Q: What does SevenNet-0 (machine-learned potential) give for cubic Fe [Fm-3m, cubic]?
A: The G_Hill is 53.97 GPa, the isotropic Young's modulus in the Voigt–Reuss–Hill (VRH) scheme is 108.2 GPa, the C11 is 48.56 GPa, the C12 is 30.03 GPa, the C44 is 138.7 GPa and the Poisson's ratio (Voigt–Reuss–Hill average) is 0.002.
Experiment gives Fe (bcc, Im-3m) a Young's modulus of 200 GPa (average). Experiment gives Fe (α bcc, Im-3m) a shear modulus of 82 GPa. Experiment gives Fe (α, Im-3m) a Poisson's ratio of 0.29 (298 K).

Q: What does SevenNet-l3i5+D3(BJ) (machine-learned potential) give for trigonal WMoS2Se2 [P3m1, trigonal] (-2.4% biaxial strain parallel to (0001))?
A: The lowest zone-center optical phonon frequency (negative if imaginary) is 18.26 cm^-1.

Q: What does PET-OMAD-S (machine-learned potential) give for ZrSi5N8 [Pm]?
A: The lowest zone-center optical phonon frequency (negative if imaginary) is 28.36 cm^-1.

Q: What does PBE+D3(BJ) give for epsilon-InSe (+1.5% biaxial strain parallel to (0001))?
A: The cell length a is 4.085 angstrom, the lattice parameter c is 16.36 angstrom, the density is 5.444 g/cm^3, the mean NN distance is 2.669 angstrom, the shortest bond length from Se to its first coordination sphere is 2.669 angstrom and the longest Se bond length in the first coordination shell is 2.670 angstrom.
Measurements on unstrained InSe (P-6m2) find a = 4.005, c = 16.64 Å (X-ray diffraction). Measurements on unstrained InSe (rhombohedral, R3m) find a density of 5.59 g/cm³.

Q: What does WC give for A15 Ta3Au (-3% biaxial strain parallel to (110))?
A: The D(E) averaged from about 0.2 eV below to about 0.2 eV above EF is 1.251 states/eV per atom.

Task: estimate the DFT (LDA) result for hexagonal Hf3Zr5N8 [P-6m2, hexagonal] (-1.5% uniaxial strain parallel to [0001]).
Answer: D(E) averaged from about 0.4 eV below to about 0.4 eV above EF 0.231 states/eV per atom, strain-induced change in total energy 4.361 meV per atom and tension-positive uniaxial stress -7.987 GPa

Q: What does PBE+D3(BJ) give for monoclinic Ti2Sn3S10 [C2/m, monoclinic] (+2.25% uniaxial strain parallel to [010])?
A: The strain-induced change in total energy is 3.877 meV per atom and the tension-positive uniaxial stress is 2.653 GPa.

Task: estimate the HSE06@PBE result for Li6Hf2O7 [C2/c] (-1.5% biaxial strain in the (001) plane).
Answer: computed min. direct gap 5.955 eV

Q: What does GFN1-xTB (tight binding) give for hexagonal BN [P-6m2, hexagonal] (-0.8% biaxial strain parallel to (0001))?
A: The strain-induced change in total energy is 4.068 meV per atom and the average in-plane stress (σxx + σyy)/2 (tensile > 0) is -8.971 GPa.

Q: What does MACE-MPA-0 (machine-learned potential) give for tetragonal SmCo2Ge2 [I4/mmm, tetragonal] (-0.8% biaxial strain parallel to (001))?
A: The strain-induced change in total energy is 1.070 meV per atom and the average in-plane stress (σxx + σyy)/2 (tensile > 0) is -1.310 GPa.

Task: estimate the HSE06@PBE result for RbTlSnF6 [P3m1] (on the lattice of CsTlSnF6).
Answer: computed min. direct gap 6.312 eV

Task: estimate the r²SCAN+D3(BJ) result for monoclinic RuO4 [C2/c, monoclinic] (uniaxial strain ∥ [001]: +1.6%, transverse dimensions constant).
Answer: strain-induced change in total energy -0.010 meV per atom and tension-positive uniaxial stress 0.447 GPa

Task: estimate the DFT-PBE result for B2 NiGa (remark: doubtful).
Answer: density 8.558 g/cm^3

Q: What does DFT-PBEsol give for orthorhombic NaAuO [Cmme, orthorhombic]?
A: The bulk elastic modulus is 47 GPa.

Task: estimate the DFT (LDA) result for rhombohedral InBP2 [R3m, rhombohedral].
Answer: average volume per atom 17.7 Å^3/atom

Task: estimate the SevenNet-0 (machine-learned potential) result for orthorhombic InGaAlP3 [Imm2, orthorhombic].
Answer: lowest zone-center optical phonon frequency (negative if imaginary) 75.38 cm^-1